Simulation summary

Task: estimate the GGA-PBEsol result for TiS2 (titanium(IV) sulfide) [P21/c].
Answer: formation energy -1.26 eV atom⁻¹
Measurements on TiS2 (P-3m1) find a formation enthalpy of -407 kJ/mol (powder, thermochemical tables of Kubaschewski et al.).